BLYP gives RbAuI3 in C2/m (remark: it relaxed far from the starting structure) an E_form of -0.75 eV atom⁻¹.

PBE0 predicts that jamesonite (Pb4FeSb6S14) has an E_form of -0.42 eV atom⁻¹.

In the lab, LaAlO3 (R-3c) shows a formation enthalpy of -1801.6 kJ/mol, or -3.7345 eV/atom (perovskite, 298 K). SCAN gives rhombohedral LaAlO3 in R-3c an E_form of -3.67 eV atom⁻¹.

As measured, CdSiP2 (I-42d) has a formation enthalpy of -108.8 kJ/mol. r2SCAN-L predicts that chalcopyrite cadmium silicon phosphide has an E_form of -0.26 eV atom⁻¹.

HSE06 hybrid DFT gives CsSbS2 in P21/c an E_form of -0.79 eV atom⁻¹.

vdW-DF-cx gives LaAl in Cmcm an E_form of -0.42 eV atom⁻¹.

r2SCAN+rVV10, corrected for spin-orbit coupling predicts that lanthanum tritelluride (LaTe3) in Cmcm has an E_form of -1.25 eV atom⁻¹.

r2SCAN+rVV10, corrected for spin-orbit coupling gives monoclinic potassium ytterbium tungstate an E_form of -2.72 eV atom⁻¹.

RPBE gives KYbSiS4 in P21 an E_form of -1.21 eV atom⁻¹.

Experimentally, As2Te3 (C2/m) has a formation enthalpy of -9 kcal/mol, or -0.0781 eV/atom (298 K). revTPSS predicts that α-arsenic telluride has an E_form of -0.02 eV atom⁻¹.

optB88-vdW predicts that layered perovskite distrontium ruthenate in I4/mmm has an E_form of -2.40 eV atom⁻¹.

As measured, Ni3Si (Pm-3m) has a formation enthalpy of -149.1 kJ/mol (298 K). RPBE gives trinickel silicide (Ni3Si) in Pm-3m an E_form of -0.43 eV atom⁻¹.

r2SCAN+D3 predicts that CsCdInTe3 in C2/c has an E_form of -0.80 eV atom⁻¹.

Experimentally, Fe2O3 (R-3c) has a formation enthalpy of -824.2 kJ/mol. revPBE+D3 predicts that alpha-ferric oxide in R-3c has an E_form of -1.21 eV atom⁻¹.

DFT (PBEsol) gives chromium hexacarbonyl (CrC6O6) in Pnma an E_form of -0.74 eV atom⁻¹.

r2SCAN0 predicts that Sr2ZnSn2OS6 in P-421m has an E_form of -1.46 eV atom⁻¹.

SCAN predicts that Pb2NbO2(SeO3)2Cl in P21 has an E_form of -1.57 eV atom⁻¹.

SCAN predicts that Sr2Si5N8 in Pmn21 has an E_form of -1.40 eV atom⁻¹.

When MnB2 (P6/mmm) is measured, the formation enthalpy is -94.2 kJ/mol, or -0.325 eV/atom (298 K). r2SCAN+D4 predicts that AlB2-type manganese diboride has an E_form of -0.37 eV atom⁻¹.

In the lab, KTaO3 (Pm-3m) shows a formation enthalpy of -1408 kJ/mol (perovskite, powder, calorimetry). revPBE+D3 gives cubic potassium tantalate an E_form of -2.64 eV atom⁻¹.

HSE06, corrected for spin-orbit coupling predicts that cesium germanium iodide (CsGeI3) in R3m has an E_form of -0.89 eV atom⁻¹.

HSE06+D3 predicts that benitoite (BaTiSi3O9) has an E_form of -3.12 eV atom⁻¹.

r2SCAN+rVV10 gives Na2CdSnS4 in C2 an E_form of -0.94 eV atom⁻¹.

DFT (PBE) gives MgZn2-type HfAl2 an E_form of -0.44 eV atom⁻¹.